Q: What does HSE06 give for CsAu (space group P-6m2)?
A: The calculated smallest direct gap is 2.593 eV.

Task: estimate the HSE06+D3(BJ) result for SnSiSSe3 (space group P3m1).
Answer: calculated smallest direct gap 1.754 eV

Task: estimate the CAM-B3LYP result for Li₂ZrO₃ (space group C2/c, No. 15).
Answer: calculated smallest direct gap 9.601 eV
Experimentally, it has a smallest direct gap of 5.5 eV (powder, UV-vis diffuse reflectance).

Task: estimate the HSE06 result for CuAgB₂S₂Se₂ (space group C2, No. 5) ((010) in-plane biaxial strain of -1.6%).
Answer: calculated smallest direct gap 2.895 eV